Calculations on a (041)-oriented surface of Ga2IrNi5 in Pbam with r2SCAN yield a γ_surf of 1.76 J m⁻².
In experiments on Al2SiO5 (Pnma), the formation enthalpy is -2587.8 kJ/mol (sillimanite, 298 K). With r2SCAN, we obtain for sillimanite (Al2SiO5) in Pnma a formation enthalpy of -3.20 eV/atom.
With r2SCAN, against HSE06's band edges, we obtain for interstitial Co in Sn3Zn3Cu6Se4S8 in Cm a donor level below the CBM of 0.27 eV and a distance of the deepest charge transition level from the closer band edge of 0.27 eV.
Calculations on a (111)-oriented surface of Mo2CaO4 in Fd-3m with r2SCAN+U yield a γ_surf of 1.61 J m⁻².
Calculations on BaCsPS4 in Pnma with HSE06 yield a calculated min. direct gap of 3.51 eV and a calculated energy gap including spin-orbit interaction of 3.48 eV.
With r2SCAN, we obtain for a neutral vacancy on the Cu sublattice in In2Cu2TeS3 in C2 (Cu-rich) a formation enthalpy of 0.47 eV.
Calculations on the (114) surface of VIr2 in I41/amd with r2SCAN yield a γ_surf of 2.80 J m⁻².
Calculations on MgCa2AsN in P2_1/m with HSE06 yield a calculated min. direct gap of 1.78 eV and a calculated energy gap including spin-orbit interaction of 1.77 eV.
With r2SCAN, we obtain for Mg6LaGe2 in C2/m a formation enthalpy of -0.27 eV/atom.
With r2SCAN+rVV10, we obtain for the (0001) surface of InAsTe3 in R3m a γ_surf of 0.18 J m⁻².
With r2SCAN, we obtain for In3Hf2Mg3 in Pmmm a B_0 of 78 GPa.
Calculations on HfCoAs in Pnma with r2SCAN yield a magnetization M of 0.00 μB per atom.
With r2SCAN, we obtain for a (11-21)-oriented surface of IrRu2O6 in P321 an adsorption energy E_ads of H at the r2SCAN level of -1.42 eV, an adsorption energy of CH3 calculated with the r²SCAN functional of -0.27 eV and a r²SCAN adsorption energy difference ΔE_H − ΔE_CH3 of -1.16 eV.
Calculations on GaAuSr in Imm2 with r2SCAN+rVV10 yield an atomic volume of 23.4 Å3/atom.
With LDA, we obtain for Ti2BaAs2O in P4/mmm a magnetization M of 0.00 μB per atom.
Calculations on Zn2Cd2Te3Se in C2 with HSE06+D3 yield an atomic volume of 28.9 Å3/atom.
Calculations on Zn4Te3S in Pmm2 with HSE06 yield a calculated VBM–CBM gap of 1.90 eV.
Calculations on a (0001)-oriented surface of PdNb2Te6 in P-31m with r2SCAN+rVV10 yield a γ_surf of 0.18 J m⁻².
Calculations on the (102) surface of Y3NiRh in P21/m (no spin) with r2SCAN (remark: perhaps lowered by a distortion) yield a γ_surf of 1.06 J m⁻².
With r2SCAN, we obtain for Ca2Rh4PtB4 in Fmmm a shear modulus of 92 GPa and a tensile modulus of 235 GPa.
With r2SCAN, we obtain for interstitial Cu in HfZrO4 in P21/c a relaxation volume of one Cu interstitial of 8.6 Å3 and a Δμ_tot of the cell upon incorporation of a single Cu atom of 0.00 Bohr magnetons.
As measured, CuSbS2 (Pnma) has a volume of 20.70 Å³/atom (diffraction). With HSE06, we obtain for chalcostibite CuSbS2 in Pnma an atomic volume of 21.1 Å3/atom.
Calculations on Pt7TiCa2As2P in I-4m2 with r2SCAN yield an atomic volume of 17.6 Å3/atom.
With r2SCAN+rVV10, we obtain for AlCdSbSe in R3m an energy of the next band above the CBM at the same k-point, relative to the CBM of 1.50 eV, a closest approach in energy of the top valence band to the next lower band around the VBM of 0.00 eV, a minimum eigenvalue of the hole effective-mass tensor of 0.31 m_0, a largest principal effective mass of holes of 1.92 m_0, a depth of the highest opposite-spin valence state below the valence band maximum of 0.00 eV and an energy separation to the next band at the valence band maximum of 0.00 eV.